Calculations on trigonal Al<sub>2</sub>NP in No. 156 (under 5 GPa pressure) with PET-OMat-S (machine-learned potential) yield a mean atomic volume of 14.6 Å^3/atom.

With PET-OMat-S (machine-learned potential), we obtain for Ta2Nb3CN4 in P-6m2 (remark: without LO-TO splitting) a highest Γ-point phonon frequency of 662 cm-1.

Calculations on orthorhombic Rb<sub>4</sub>HCl<sub>3</sub> in No. 65 (under 8 GPa pressure) with M11 yield a calculated energy band gap of 9.54 eV.

With r2SCAN, we obtain for Mg2Sc3Ag in P4/mmm a mean atomic volume of 22.0 Å^3/atom.

With PBEsol, we obtain for trigonal W<sub>2</sub>MoGeC<sub>4</sub> in No. 156 (under biaxial strain of +0.5% in the (11-20) plane) (remark: without LO-TO splitting) a highest Γ-point phonon frequency of 727 cm-1.

Calculations on tetragonal CsHI<sub>2</sub> in No. 140 with r2SCAN yield an enthalpy of formation of -1.04 eV per atom.

With r²SCAN-L, we obtain for Cs2KRhF6 in Fm-3m a mean atomic volume of 18.6 Å^3/atom.

With PBEsol, we obtain for post-perovskite MgGeO<sub>3</sub> in No. 63 (under biaxial strain of -1% in the (010) plane) a static relative permittivity of 18.4. When unstrained MgGeO3 (Pbca) is measured, the static permittivity is 6.8 (polycrystal, microwave dielectric measurement).